DFT results

GGA-PBEsol run on Ga5P3As2 in Cm, on the lattice of In5P3As2 finished: mean distance to the nearest neighbour = 2.551 Å, mean distance from the Ga site to its 4 nearest neighbours = 2.582 Å
MACE-MPA-0 (machine-learned potential) run on ferroelectric LN finished: volume = 11 Å³/atom; vs experimental value: volume 10.63 Å³/atom (293 K, diffraction)
GGA-PBEsol run on Li₂MgPb in P6₃/mmc, hexagonal finished: energy of formation = -0.3 eV/atom
GGA-PBE run on Ag₂GaAlS₄ in I4̄, tetragonal finished: mean electron mass = 0.18 m_e
r2SCAN meta-GGA run on Pt₃PdSi₄ in Pm, monoclinic finished: density of states within about 0.2 eV of the Fermi level = 0.218 states/eV per atom
rev-vdW-DF2 run on HfMoN₂ in P6̄m2, hexagonal, P = 15 GPa finished: volume = 10 Å³/atom
GGA-PBEsol run on vanadium disulfide, 2D sheet, uniaxially strained by +1.5% along a shortest lattice vector, transverse dimensions unchanged finished: calculated band gap = 0.0 eV
DFT-LDA run on ThCr2Si2-type SrCo₂P₂ finished: density of states within about 0.2 eV of the Fermi level = 0.829 states/eV per atom, largest spin moment on one atom = 0.001 μB
GGA-PBE run on CaFeOS in Cmc2₁, orthorhombic, -1.5% isotropic strain within the (001) plane finished: lattice constant a = 3.689 Å, lattice constant b = 6.418 Å, lattice constant c = 11.28 Å, density = 3.582 g/cm³, mean distance to the nearest neighbour = 2.074 Å, shortest distance from O to its first shell of neighbours = 1.883 Å
MACE-MPA-0+D3(BJ) (machine-learned potential) run on rhombohedral bismuth triselenide in R3̄m, rhombohedral finished: lowest optical phonon at the zone centre (negative if imaginary) = 42.51 cm⁻¹
GGA-PBE run on La₃FeAl₂O₉ in P4/mmm, tetragonal (remark: doubtful: it includes the strain energy of another functional's geometry) finished: energy of formation = -2.9 eV/atom
r2SCAN+rVV10 run on TaIrCo2 in P4/mmm finished: density of states within about 0.2 eV of the Fermi level = 0.593 states/eV per atom, mean Fermi velocity = 3.600 10⁵ m/s
GGA-PBE run on Ti₂AuCuSi₄ in P4̄m2, tetragonal finished: density of states within about 0.2 eV of the Fermi level = 0.463 states/eV per atom
GGA-PBE run on Sn₂TeSSe₂, 2D sheet finished: lattice constant a = 3.835 Å, lattice constant b = 6.776 Å, mean distance to the nearest neighbour = 2.722 Å, height between the outermost atoms = 3.501 Å, shortest distance from Se to its first shell of neighbours = 2.730 Å, longest distance from Se to its first shell of neighbours = 2.770 Å
PBEsol+D3 run on ordered CdS₀.₅Se₀.₅ in P6̄m2, hexagonal, +2.4% isotropic strain within the (0001) plane (remark: without LO-TO splitting) finished: top optical phonon = 213 cm-1
GGA-PBE run on In2Cu in Fm-3m finished: volume = 22 Å³/atom
GGA-PBEsol run on CdZn₂S₂Se in P3m1, trigonal, +2.4% isotropic strain within the (0001) plane finished: lattice constant a = 4.027 Å, lattice constant c = 9.689 Å, density = 4.715 g/cm³, mean distance to the nearest neighbour = 2.404 Å, shortest distance from S to its first shell of neighbours = 2.325 Å, longest distance from S to its first shell of neighbours = 2.511 Å
DFT-LDA run on hafnium disulphide in P3̄m1, trigonal, at the lattice parameters of HfSe₂ finished: lowest optical phonon at the zone centre (negative if imaginary) = 138.3 cm⁻¹
GGA-PBE run on Ge₂COS in Cc, monoclinic, -0.75% isotropic strain within the (001) plane finished: longest distance from C to its first shell of neighbours = 1.893 Å, strain normal to the (001) plane = 0.128 %
rigid-ion Morse (force field) run on magnesium aluminum oxide in R3m, rhombohedral, -0.5% isotropic strain within the (0001) plane finished: energy relative to the unstrained cell = 0.628 meV/atom, mean in-plane stress, positive in tension = -2.175 GPa
rev-vdW-DF2 run on NbNBr in Pmn2₁, orthorhombic, +1.5% strain along the [100] axis, no transverse cell relaxation finished: density of states within about 0.2 eV of the Fermi level = 0.474 states/eV per atom, energy relative to the unstrained cell = 2.109 meV/atom, uniaxial stress, positive in tension = 2.116 GPa
SevenNet-l3i5 (machine-learned potential) run on PtIr₃SiGe₃ in Pm, monoclinic finished: energy of formation = -0.5 eV/atom
GGA-PBEsol run on alpha-quartz silicon dioxide in P3₂21, trigonal, -3% isotropic strain within the (0001) plane finished: lattice constant a = 4.810 Å, lattice constant c = 5.486 Å, density = 2.723 g/cm³, mean distance to the nearest neighbour = 1.619 Å, shortest distance from O to its first shell of neighbours = 1.619 Å, longest distance from O to its first shell of neighbours = 1.625 Å; vs experimental value: unstrained SiO2 (quartz (low, below 573 C), P3121): a = 4.913, c = 5.404 Å; unstrained SiO2 (α-quartz (low quartz), P3121): density 2.65 g/cm³
GGA-PBEsol run on TaTiNb2Cu4 in P4mm, at 8 GPa finished: density of states within about 0.2 eV of the Fermi level = 0.757 states/eV per atom
GGA-PBE run on RhCo in P6̄m2, hexagonal, +2% isotropic strain within the (0001) plane finished: strain normal to the (0001) plane = -1.232 %
GGA-PBE run on CoPt₂Cu in Pmmm, orthorhombic finished: density = 15.54 g/cm³, mean distance to the nearest neighbour = 2.656 Å, lattice constant a = 2.741 Å, lattice constant b = 3.641 Å, lattice constant c = 5.490 Å, mean distance from the Cu site to its 12 nearest neighbours = 2.693 Å
DFT-LDA run on Ti3NiSi4 in Pm finished: shortest distance from Ni to its first shell of neighbours = 2.252 Å, longest distance from Ni to its first shell of neighbours = 2.838 Å
GGA-PBEsol run on HgCePd in P6̄2m, hexagonal finished: volume = 22 Å³/atom
DFT-LDA run on Ba2ZrSnO6 in Fm-3m (remark: without LO-TO splitting) finished: top optical phonon = 786 cm-1
HSE06 hybrid DFT run on InAl₂GaSe₆, 2D sheet, in-plane εxx = εyy = +3.6% finished: calculated smallest direct gap = 1.270 eV
PET-OMat-S (machine-learned potential) run on NiCr2S4 in Fd-3m finished: lowest optical phonon at the zone centre (negative if imaginary) = -79.68 cm⁻¹
GGA-PBEsol run on Au in Im-3m finished: mean Fermi velocity = 14.05 10⁵ m/s, elastic constant C11 = 162.8 GPa, elastic constant C12 = 173.3 GPa, elastic constant C44 = 71.53 GPa